Fe2B2O5 in P-1 was studied in B3LYP, where its lattice parameter a equals 3.349 Å, its lattice parameter b equals 6.132 Å, its length of lattice vector c equals 9.431 Å, its unit-cell parameter α equals 103.89 deg, its ∠(a, c) equals 91.76 deg and its interaxial angle gamma equals 91.52 deg. When it is measured, a = 3.239, b = 6.168, c = 9.387 Å (single crystal, single-crystal X-ray diffraction, on the paper's own axes).
MnCsBr₃ in P6₃/mmc was studied in HSE06, where its elastic tensor component C33 equals 36.5 GPa, its elastic tensor component C44 equals 1.1 GPa and its elastic tensor component C66 equals 6.9 GPa. Experimentally, it has a C33 of 39.3 GPa (single crystal, 298 K, ultrasonic phase comparison) and a C44 of 2.9 GPa (single crystal, 298 K, ultrasonic phase comparison).
Within BEEF-vdW, with its ensemble's spread, TlCl in Pm-3m is found to have an E_form of -1.15 eV per atom. In the lab, TlCl (Pm-3m) shows a formation enthalpy of -49.37 kcal/mol (298 K).
scheelite-type MoBaO₄ in I4₁/a was studied in r2SCAN+D4, where its incompressibility equals 65 GPa. As measured, MoBaO4 (I41/a) has a bulk modulus of 56 GPa (scheelite, high-pressure synchrotron powder X-ray diffraction).